Calculated properties

GGA-PBEsol gives AuIr [P6̄m2, No. 187] an ωp ∥ c of 6.218 eV, a product of resistivity and electron mean free path, averaged over directions of 6.138 10⁻¹⁶ Ω m², a ρλ figure of merit for basal-plane transport of 6.884 10⁻¹⁶ Ω m² and a product of resistivity and electron mean free path along the c direction of 5.044 10⁻¹⁶ Ω m².
GGA-PBEsol predicts that WHfCN [P3m1, No. 156] (keeping the NbWCN lattice) (remark: doubtful) has an ωp ∥ c of 1.301 eV and a product of resistivity and electron mean free path along the c direction of 118.6 10⁻¹⁶ Ω m².
GGA-PBEsol gives zirconium diboride [P6/mmm, No. 191] (keeping the TiB₂ lattice) (remark: doubtful) an ωp ∥ c of 4.494 eV.
r²SCAN predicts that Y2B [R-3m] (on the lattice of Y2C) (remark: doubtful) has an ωp ∥ c of 2.278 eV, a product of resistivity and electron mean free path, averaged over directions of 11.09 10⁻¹⁶ Ω m² and a product of resistivity and electron mean free path along the c direction of 17.70 10⁻¹⁶ Ω m².
GGA-PBEsol gives WC-type niobium mononitride [P6̄m2, No. 187] (remark: doubtful) an ωp ∥ c of 1.404 eV. In the lab, NbN (Fm-3m) shows a plasma energy of 9.15 eV (film, Drude-Lorentz fit to a published dielectric function).